PBE+D3(BJ) predicts that PtSnS₄ (C2/m, no. 12) has a lattice parameter a of 12.45 Å, a b of 3.616 Å, a length of lattice vector c of 6.258 Å, a volumetric mass density of 6.002 g/cm³, an average nearest-neighbour interatomic distance of 2.429 Å and a conventional unit cell angle β of 119.7 °. PBE predicts that HfSiO₄ (I4̄m2, no. 119) has a ΔH_f of -2.93 eV per atom. When HfSiO4 (I41/amd) is measured, the formation enthalpy is -2050 kJ/mol (powder, 298 K, drop solution calorimetry). revPBE gives RbCs₃O₄ (C2, no. 5) (remark: doubtful: it includes the strain energy of another functional's geometry) a ΔE_mix vs. Immm CsO and Immm RbO of 2.882 meV atom⁻¹. PBE predicts that C54 TiSi₂ has a mean atomic volume of 14.2 Å³/atom. In experiments on it, the volume is 14.14 Å³/atom (diffraction). PET-OMAD-S (machine-learned potential) gives a neutral Al vacancy in GaAlNP (Pmm2) (32-atom cell, from the pure elements) a formation energy E_f of 3.72 eV. r²SCAN predicts that bcc V has a mean atomic volume of 13.3 Å³/atom. When it is measured, the volume is 13.89 Å³/atom (diffraction). LDA gives the (010) SnS surface (Pnma, no. 62) (8.0 Å film) a conduction band minimum below the vacuum level of 4.20 eV. When SnS (Pnma) is measured, the electron affinity is 3.65 eV (single crystal, 300 K, XPS and IPES). PBEsol predicts that the (100) surface of ZrTiGeSi3 (C2) (4.3 Å film) has an average nearest-neighbour interatomic distance of 2.511 Å, a film thickness measured between the outermost atomic centers of 2.815 Å and a min. internuclear distance of 2.438 Å.